Formula, Symmetry, Case, Functional, Remark, Result, expt.
(100) tetragonal K4AgCl5 surface, No. 79, 14.3 Å slab, PBEsol+D3, doubtful: it includes the strain energy of another functional's geometry, surface formation energy 0.35 J m⁻², -
orthorhombic TaIrSi, No. 62, "W incorporated on the Ta sublattice, 1-in-8 replacement", hybrid DFT (HSE06), -, DOS within ~0.4 eV of E_F 0.218 states/eV per atom, -
hexagonal Ni2Mo3O8, No. 186, -, LDA+U, -, maximum local spin moment 1.742 μ_B, "ordered moment = 1.1 μB (hexagonal, polar honeycomb M2Mo3O8 type, single crystal, for Ni, 2 K, single-crystal neutron diffraction)"
(110) tetragonal rubidium aluminate surface, No. 122, 11.9 Å slab, SevenNet-l3i5 (machine-learned potential), -, surface formation energy 1.09 J m⁻², -
rhombohedral Sc2PbZrO6, No. 146, "neutral missing O atom (site 2 of 2), 30 atoms per supercell, pure elements as reference", hybrid DFT (HSE06), -, formation energy E_f 5.57 eV, -
(11-20) rhombohedral CaPuO4 surface, No. 166, 3.8 Å slab, DFT (r2SCAN), -, magnetization M 0.33 μB per atom, -
(110) cubic KNa2P surface, No. 225, 10.1 Å slab, DFT (PBEsol), -, E_vac − E_VBM 2.62 eV, -
tetragonal Ru3CuAl4, No. 123, -, DFT-LDA, -, DOS within ~0.4 eV of E_F 0.412 states/eV per atom, -